According to HSE06@PBE, Mg2GeSiN4 [No. 7] (at 5 GPa) has a theoretical minimum direct band gap of 5.261 eV.
At the PBE+D3(BJ) level, α-quartz SiO2 [No. 152] (remark: doubtful) shows a harmonic average of the effective mass of holes over crystal directions of 3.125 m_0.
At the PET-OMAD-S (machine-learned potential) level, Al3InP4 [No. 215] (-0.5% uniaxial strain along [001]) shows a total energy per atom referenced to zero strain of 0.099 meV atom⁻¹ and an axial stress under uniaxial loading (tensile positive) of -0.311 GPa.
At the HSE06@PBE level, Mg4GeSiO8 [No. 156] (+1.6% uniaxial strain along [0001]) shows a theoretical band gap Eg of 5.79 eV.
At the LDA level, Sr2HfTiO6 [No. 38] (-1.5% biaxial strain in the (001) plane) (remark: doubtful: the differences between the cells may be largely numerical noise or rounding) shows an electron effective mass m* of 2.44 m_0.
In experiments on unstrained KSbO3 (R-3), the volume is 15.11 Å³/atom (diffraction). According to PBEsol, KSbO3 [Pnma] (+1.2% biaxial strain in the (100) plane) has a V/N of 12.9 A^3/atom.
At the r²SCAN level, Pb2ZrTiO6 [No. 25] (+2% biaxial strain in the (010) plane) (remark: doubtful: it includes the strain energy of another functional's geometry) shows a total energy per atom referenced to zero strain of 11.72 meV atom⁻¹.
Measurements on WO2 (P21/c) find a volume of 11.09 Å³/atom (diffraction). At the PBEsol level, rutile WO2 [No. 136] shows a V/N of 11.0 A^3/atom.
At the PBEsol level, Ta6CP5 [P2/m] shows a V/N of 15.1 A^3/atom.
At the WC level, NaCl-type LaP (+1.2% shear strain between [110] and [001]) (remark: doubtful) shows a DOS near EF (about ±0.2 eV) of 0.115 states/eV per atom.
According to HSE06, Li3SbO4 [No. 139] has a theoretical minimum direct band gap of 3.908 eV.
At the HSE06 level, AlSbO4 [No. 152] (at 6 GPa) shows a theoretical minimum direct band gap of 4.318 eV.
According to MACE-MPA-0 (machine-learned potential), InGaAl2O6 [No. 146] (remark: without LO-TO splitting) has a top zone-centre optical mode of 672 cm⁻¹.
At the SevenNet-l3i5 (machine-learned potential) level, AgCu5Sn2 [No. 38] shows a ΔEf of 0.04 eV/atom.
At the revPBE level, PtAu [P-6m2] (+2.25% biaxial strain in the (0001) plane) shows an average Fermi velocity of 6.246 10⁵ m/s and an average in-plane stress (σxx + σyy)/2 (tensile > 0) of 5.695 GPa.
According to PBE, Ta2CN [P-6m2] (+1.2% uniaxial strain along [0001]) has a lowest zone-center optical phonon frequency (negative if imaginary) of 123.9 cm⁻¹.
Experimentally, unstrained K3B2Nb3O12 (P31m) has a volume of 13.16 Å³/atom (diffraction). At the SevenNet-l3i5 (machine-learned potential) level, K3B2Nb3O12 [No. 157] (+2.4% biaxial strain in the (0001) plane) shows a V/N of 14.3 A^3/atom.
As measured, TiCl3 (R-3) has a density of 2.71 g/cm³ (α, X-ray diffraction) and a = 6.13, c = 17.54 Å (DO5). According to rev-vdW-DF2, alpha-TiCl3 [No. 148] has a density ρ of 2.864 g/cm^3, an avg. NN distance rNN of 2.413 Å, a lattice constant a of 5.956 Å, a c of 17.46 Å and a ⟨dNN⟩ (Ti site, 6-fold coordination) of 2.413 Å.
At the PET-OMat-S (machine-learned potential) level, Ga5AlP3As3 [No. 25] shows a lowest zone-center optical phonon frequency (negative if imaginary) of 56.26 cm⁻¹.
At the PBE0 level, ScInGa2O6 [No. 164] shows a theoretical band gap Eg of 4.54 eV.
At the rVV10 level, ReTiMo2Te8 [No. 25] shows a V/N of 26.8 A^3/atom.
According to PBE, Mo3InTe3 [No. 176] (-1% uniaxial strain along [11-20]) (remark: without LO-TO splitting) has a top zone-centre optical mode of 268 cm⁻¹.
At the PBE level, InGaAs2N4 [No. 156] shows a lowest zone-center optical phonon frequency (negative if imaginary) of 76.78 cm⁻¹.
According to rev-vdW-DF2, W2SnMoSe4Te4 [No. 8] has a V/N of 24.7 A^3/atom.